Computed values

Measurements on MoSSe (P3m1) find a band gap of 1.96 eV (film, 1 layer, 13 K, scanning tunnelling spectroscopy). PBE0@PBE predicts that a sheet of MoSSe (Pm) (1 layer) has a calculated Eg of 2.92 eV. r²SCAN gives Ca substituting for Sc in ScAl3O6 (R3) (1 in 4) a cell spin magnetic moment of 0.999 μB and a highest spin moment of any atom of 0.131 μB. r2SCAN+rVV10 predicts that RuBr3 (P63/mcm) (ε_biaxial = +1.2%, strain plane (0001)) (remark: doubtful) has an electronic DOS in a window of about ±0.4 eV centered on the Fermi energy of 0.560 states/eV per atom. LDA gives a sheet of SnCuO2 (P4mm) (1L) a ΔEf of -0.92 eV per atom. Measurements on PdF2 (P42/mnm) find a formation enthalpy of -495 kJ/mol (at 298 K, by solution calorimetry). vdW-DF-cx predicts that rutile-type PdF2 (P42/mnm) (remark: doubtful: it includes the strain energy of another functional's geometry) has a ΔEf of -1.13 eV per atom. GGA-PBEsol predicts that WCrO4 (P-421m) has a cell length a of 4.688 Å and a lattice constant c of 5.542 Å. GGA-PBEsol gives ScGa2Al3N6 (Cm) an average volume per atom of 11.4 Å3/atom. HSE06@PBE gives the (110) surface plane of 3C-SiC (hydrogen-terminated film, 6.2 Å thick) an ionization potential of 5.79 eV. EAM (force field) predicts that WMo3 (Cmme) (remark: without LO-TO splitting) has a highest Γ-point phonon frequency of 283 cm⁻¹. GGA-PBEsol predicts that the (11-20) surface plane of Ga2PSb (R3m) (8.1 Å thick) has an ionization potential of 4.80 eV. GFN1-xTB (tight binding) predicts that Si3Ge (P-4m2) has a polycrystalline shear modulus in the Voigt-Reuss-Hill approximation of 43.11 GPa, a VRH-averaged elastic modulus E of 109.9 GPa, an elastic stiffness coefficient c11 of 145.0 GPa, an elastic stiffness coefficient c12 of 38.27 GPa, an elastic stiffness coefficient c13 of 59.94 GPa and an elastic stiffness coefficient c33 of 123.3 GPa. PBEsol+D3 predicts that the (10-10) surface plane of Ga3Al3As2PSb3 (P31m) (18.8 Å thick) has a CBM depth below vacuum of 4.10 eV. WC predicts that a (110) film of Fe (~8 Å thick, outermost Fe replaced by Ru) has a total magnetic moment per atom of 1.34 μB per atom. MACE-MPA-0 (machine-learned potential) gives the (100) surface of NiPdGe2 (Pmn21) (3.5 Å film) a surface energy σ of 0.95 J/m². As measured, Cu2O (Pn-3m) has a volume of 12.96 Å³/atom (diffraction). PBE+U predicts that Cu2O (Pn-3m) has an average volume per atom of 13.6 Å3/atom. MACE-MPA-0 (machine-learned potential) gives La2CuSi (P4/mmm) a ΔEf of -0.34 eV per atom.